MoP2 (C2/m), +1.12% shear strain between [010] and [001] by GGA-PBE -> average nearest-neighbor distance 2.401 angstrom, shortest Mo–X distance (X in the first shell) 2.478 angstrom, largest Mo–ligand distance in the first coordination shell 3.167 angstrom
C₂SiZr (R3m), uniaxial strain ∥ [0001]: +2.25% by HSE06@PBE -> calculated bandgap 1.73 eV
SnSrHf2O6 (Amm2) by SevenNet-l3i5 (machine-learned potential) -> formation enthalpy -2.94 eV/atom
barium selenite (P2₁/m) by GGA-PBEsol -> mean Se-site bond distance (CN = 3) 1.719 angstrom
CrN₅Ti₄ (R3̄m), at 12 gigapascals by r²SCAN -> net magnetic moment μ 0.21 μ_B/atom
AlGa₂InO₆ (R3) by revPBE+D3(BJ) -> cell volume per atom 10.2 Å³ per atom
Li2ZrWO6 (R3) by GGA-PBE (remark: doubtful: it includes the strain energy of another functional's geometry) -> formation enthalpy -2.56 eV/atom
Cu3Sn (Pmmn), at 3 GPa by GGA-PBE -> a 4.314 angstrom, b-axis length 5.449 angstrom, lattice constant c 4.851 angstrom, mass density 9.009 g cm⁻³, average nearest-neighbor distance 2.626 angstrom, shortest Sn–X distance (X in the first shell) 2.720 angstrom [experiment: Cu3Sn (Pmmn): a = 4.32, b = 5.49, c = 4.74 Å (diffraction, on the paper's own axes); Cu3Sn (orthorhombic Cu3Ti type, Pmmn) at ambient pressure: density = 8.9 g/cm³]
CGeSi₂ (P4̄m2), under biaxial strain of +2% in the (001) plane by PET-OMat-S (machine-learned potential) -> strain energy 4.927 meV atom⁻¹, average in-plane stress (tensile positive) 2.945 GPa
Sc2In2Al3N7 (R3m), -1% biaxial strain in the (0001) plane by r²SCAN -> a 3.053 angstrom, lattice constant c 53.37 angstrom, mass density 5.763 g cm⁻³, average nearest-neighbor distance 2.144 angstrom, shortest N–X distance (X in the first shell) 2.077 angstrom, largest N–ligand distance in the first coordination shell 2.285 angstrom
N₂NbV (P321) by MACE-MPA-0 (machine-learned potential) -> Voigt–Reuss–Hill shear modulus 79.45 GPa, VRH Young's modulus 217.4 GPa, elastic tensor component C11 381.0 GPa, elastic tensor component C12 251.1 GPa, elastic tensor component C13 182.4 GPa, elastic tensor component C33 483.0 GPa
Al₂FeLa₃O₉ (P4/mmm), under biaxial strain of +2.4% in the (001) plane by GGA-PBEsol (remark: doubtful) -> maximum spin magnetic moment on a single atom 2.111 Bohr magnetons
O₈TiZr₃ (Pmm2) by GGA-PBEsol -> cell volume per atom 10.8 Å³ per atom
S₄Sn₃Zn (R3̄m) by GGA-PBE -> cell volume per atom 22.8 Å³ per atom
Hf₃Se₄Te₄Zr, nanosheet, strained +1.5% along both in-plane axes by HSE -> calculated minimum direct energy gap 0.537 eV
Na2Zn2O3 (P43212), +1% biaxial strain in the (100) plane by GGA-PBEsol -> electron effective mass m* 0.24 m_0
Nb₃O₈V (P2/m), under biaxial strain of -3% in the (001) plane by GGA-PBE -> a 4.685 angstrom, b-axis length 2.895 angstrom, lattice constant c 10.00 angstrom, mass density 5.601 g cm⁻³, average nearest-neighbor distance 1.984 angstrom, shortest V–X distance (X in the first shell) 1.990 angstrom
AgSrZn₂ (P4/mmm) by PET-OMat-S (machine-learned potential) -> elastic tensor component C44 20.75 GPa, Hill-averaged Poisson ratio 0.272
zinc blende GeSi by PET-MAD-S 1.6 (machine-learned potential) -> cell volume per atom 21.4 Å³ per atom
L12 FeNi₃ (Pm3̄m), under biaxial strain of +2% in the (001) plane by EAM (force field) -> cell volume per atom 10.5 Å³ per atom [experiment: unstrained FeNi3 (Pm-3m): volume = 11.14 Å³/atom (diffraction)]
Al₃P₂Sb (P3m1) by GGA-PBEsol -> Voigt–Reuss–Hill shear modulus 37.24 GPa, VRH Young's modulus 95.15 GPa, elastic tensor component C11 126.0 GPa, elastic tensor component C12 45.24 GPa, elastic tensor component C13 39.12 GPa, elastic tensor component C33 142.9 GPa
BaCa₃O₄ (C2/m) by GGA-PBEsol (remark: without LO-TO splitting) -> ω_max(Γ) 465 cm⁻¹
B₂PSb (P4̄m2) by GGA-PBE -> Debye temperature derived from elastic moduli 639.0 K
NiSi2 (Fm-3m), -3% uniaxial strain along [110], other dimensions held by PET-MAD-S 1.6 (machine-learned potential) -> frequency of the lowest Γ-point optical mode (negative values denote imaginary frequencies) 331.1 cm⁻¹